{"compound": "monoclinic Ru2GeSi", "space_group": "#4", "method": "MACE-MPA-0 (machine-learned potential)", "bulk modulus B0 [GPa]": 166}
{"compound": "TiWN", "space_group": "P3m1", "method": "PBEsol", "bulk modulus B0 [GPa]": 274}
{"compound": "Al5P4As", "space_group": "I-4", "method": "PBEsol", "bulk modulus B0 [GPa]": 84}
{"compound": "tetragonal Hf2Pd", "space_group": "#139", "method": "PBEsol", "bulk modulus B0 [GPa]": 150}
{"compound": "B2 ZrRu", "space_group": "Pm-3m", "method": "PBE", "bulk modulus B0 [GPa]": 189}
{"compound": "monoclinic Ag2CuSn", "space_group": "#11", "method": "PET-OMAD-S (machine-learned potential)", "bulk modulus B0 [GPa]": 100}
{"compound": "cubic GeSi7", "space_group": "#215", "method": "PET-OMat-S (machine-learned potential)", "bulk modulus B0 [GPa]": 84}
{"compound": "tetragonal Cd2YCP", "space_group": "#99", "method": "PET-OMAD-S (machine-learned potential)", "bulk modulus B0 [GPa]": 63}
{"compound": "CsCl-type PdMg", "method": "PBEsol", "bulk modulus B0 [GPa]": 105}
{"compound": "orthorhombic RuIr2NbO8", "space_group": "#44", "method": "SevenNet-l3i5 (machine-learned potential)", "bulk modulus B0 [GPa]": 234}
{"compound": "orthorhombic Ba2Sn3", "space_group": "#71", "method": "MACE-MPA-0 (machine-learned potential)", "bulk modulus B0 [GPa]": 29}
{"compound": "Pd2Fe3", "space_group": "I4/mmm", "method": "SevenNet-0 (machine-learned potential)", "bulk modulus B0 [GPa]": 249}
{"compound": "Cu2SnWO6", "space_group": "R-3", "method": "PET-OMat-S (machine-learned potential)", "bulk modulus B0 [GPa]": 177}
{"compound": "tetragonal In2AsSb", "space_group": "#115", "system": "lattice parameters set to In2PSb values", "method": "PET-OMAD-S (machine-learned potential)", "bulk modulus B0 [GPa]": 61}
{"compound": "cubic NbP", "space_group": "#225", "method": "PBEsol", "bulk modulus B0 [GPa]": 186, "measured": "NbP (I41md): bulk modulus = 207 GPa (synchrotron XRD in a diamond anvil cell)"}
{"compound": "tetragonal K2CoNiF6", "space_group": "#123", "method": "MACE-MPA-0 (machine-learned potential)", "bulk modulus B0 [GPa]": 61}